DFT results

According to LDA, Ge2SbGaTe5 (P3m1) has a DOS within ~0.2 eV of E_F of 0.265 states/eV per atom.

At the GGA-PBEsol level, Ta2TiAl9 (Fmmm) shows a ΔH_f of -0.35 eV/atom.

According to GGA-PBEsol, FeMnP₂ (#31) (+4.5% shear strain between [001] and [100]) has an avg. NN distance r_NN of 2.222 Å, a minimum distance from Mn to its nearest neighbors of 2.221 Å and a largest Mn–ligand distance in the first coordination shell of 2.324 Å.

According to LDA, Se₄SnW (#187) has a C33 of 59.40 GPa, a C44 of 10.32 GPa and a Hill-averaged Poisson ratio of 0.328.

According to GGA-PBE, KLaO₆Zr₂ (#51) has a computed direct band gap of 3.447 eV.

According to PET-OMat-S+D3(BJ) (machine-learned potential), Janus SSeSn (#156) has a C44 of 9.20 GPa.

According to PET-OMat-S (machine-learned potential), ordered Hf₀.₅Zr₀.₅Ta₀.₅Nb₀.₅O₄ (#35) (+1% uniaxial strain along [100]) has an E_strain of 1.364 meV per atom and a uniaxial normal stress (compression negative) of 3.332 GPa.

According to mBJ, Ag₃BiO₃ (#161) has a computed direct band gap of 2.196 eV.

According to AM05, AlNbO₄ (#115) has a mean atomic volume of 9.8 Å3/atom.

According to r²SCAN, CGe₇Si₈ (#38) (-2% uniaxial strain along [100]) has a largest Si–ligand distance in the first coordination shell of 2.415 Å and an avg. transverse strain ε_T of 0.374 %.

At the GGA-PBEsol level, a two-dimensional crystal of MoS₂ (+0.8% biaxial strain in its plane) (remark: without LO-TO splitting) shows a maximum zone-center phonon frequency (no LO-TO splitting) of 469 1/cm.

In experiments on ClNa (Fm-3m), the volume is 22.19 Å³/atom (diffraction). According to r²SCAN, rocksalt ClNa (#225) has a mean atomic volume of 21.9 Å3/atom.

According to GGA-PBE, Ag₈CsY (#12) has a ΔH_f of 0.03 eV/atom.

According to r²SCAN0, NiO₆Ti₂Zn (#146) (-3% uniaxial strain along [1-100]) has a maximum local spin moment of 1.750 Bohr magnetons.

In the lab, Mo3P (I-42m) shows a = 9.794, c = 4.827 Å (α-V3S type) and a density of 9.14 g/cm³ (tetragonal). According to GGA-PBEsol, Mo₃P (#121) has a unit cell dimension a of 9.737 Å, a c-axis lattice parameter of 4.800 Å, a D_calc of 9.306 g/cm³, an avg. NN distance r_NN of 2.452 Å, a minimum distance from P to its nearest neighbors of 2.422 Å and a largest P–ligand distance in the first coordination shell of 2.494 Å.

According to HSE, a two-dimensional crystal of ordered Bi₂Se₁.₅Te₁.₅ has an EA of 4.73 eV.

According to GFN1-xTB (tight binding), ordered W₀.₂₅Mo₀.₇₅S₂ (#187) (remark: doubtful: it relaxed to a cell whose proportions differ from the given one's by over 8%) has a m_e* of 0.90 mₑ.

When NV (phase not stated) is measured, the density is 6.13 g/cm³ (cubic). According to r²SCAN, NV (#194) has a D_calc of 6.255 g/cm³, an avg. NN distance r_NN of 2.063 Å, a unit cell dimension a of 2.749 Å, a c-axis lattice parameter of 5.268 Å and a ⟨d_NN⟩ (V site, 6-fold coordination) of 2.063 Å.

Experiment gives AsGa (F-43m) a longitudinal speed of sound of 5.12 km/s, a transverse speed of sound of 3.35 km/s (300 K) and a Debye temperature of 344 K (0 K). At the PBE+D3(BJ) level, zincblende AsGa (#216) shows a longitudinal sound velocity v_l (polycrystalline) of 4.858 km s⁻¹, a transverse sound velocity v_t of the polycrystalline aggregate of 2.831 km s⁻¹ and a θ_D from the mean sound velocity of 329.2 K.

According to LDA, Al₂NP (#160) (+1% uniaxial strain along [1-100]) has a softest optical mode frequency at q = 0 (negative if unstable) of 152.8 1/cm.

In the lab, ScN (Fm-3m) shows a density of 4.2 g/cm³. According to GGA-PBE, zinc-blende ScN (F-43m) has a D_calc of 3.356 g/cm³, an avg. NN distance r_NN of 2.116 Å, a unit cell dimension a of 4.887 Å and a ⟨d_NN⟩ (Sc site, 4-fold coordination) of 2.116 Å.

In the lab, CdTe (F-43m) shows a volume of 34.01 Å³/atom (diffraction). At the bond-order (force field) level, cinnabar-type CdTe (#152) shows a mean atomic volume of 30.5 Å3/atom.

At the GGA-PBE level, CdZnO2 (P3m1) (remark: doubtful: the gap is so narrow that the bands may be crossed or inverted) shows a computed E_gap of 0.03 eV.

According to GGA-PBE, HfO₆SnSr₂ (#225) has an avg. NN distance r_NN of 2.230 Å.

At the PET-OMat-S (machine-learned potential) level, fluorite-type H₂Nb (#225) shows a longitudinal sound velocity v_l (polycrystalline) of 6.671 km s⁻¹, a transverse sound velocity v_t of the polycrystalline aggregate of 3.366 km s⁻¹ and a θ_D from the mean sound velocity of 561.8 K.

In the lab, TiO2 (TiO2 (B), C2/m) shows a band gap of 3.0 eV (n-type). At the GGA-PBEsol level, O₂Ti(B) (+1.5% uniaxial strain along [010]) shows a computed E_gap of 2.71 eV.

According to LAK, CoPt (#221) (remark: without LO-TO splitting) has a maximum zone-center phonon frequency (no LO-TO splitting) of 161 1/cm.

At the AM05 level, FePV (#216) shows a polycrystalline shear modulus in the Voigt-Reuss-Hill approximation of 121.6 GPa, a Young's modulus (Voigt–Reuss–Hill average) of 311.6 GPa, a C11 of 383.9 GPa, a C12 of 164.2 GPa and a C44 of 130.1 GPa.

At the PET-OMat-S (machine-learned potential) level, Ga4N2PAs (Pm) shows a mean atomic volume of 16.7 Å3/atom.

At the GGA-PBE level, Co₁₃Fe₄Ho₂ (#160) shows a ΔH_f of -0.11 eV/atom.

According to GGA-PBE, Ag₂BrH (#129) has a D_calc of 6.224 g/cm³, an avg. NN distance r_NN of 2.048 Å, a unit cell dimension a of 3.721 Å, a c-axis lattice parameter of 11.44 Å and a ⟨d_NN⟩ (H site, 6-fold coordination) of 2.346 Å.

At the r²SCAN level, HfNbN2 (C2) shows a D_calc of 11.12 g/cm³, an avg. NN distance r_NN of 2.183 Å, a unit cell dimension a of 10.89 Å, a unit cell dimension b of 6.408 Å, a c-axis lattice parameter of 5.446 Å and a cell angle beta (conventional cell) of 109.7 degrees.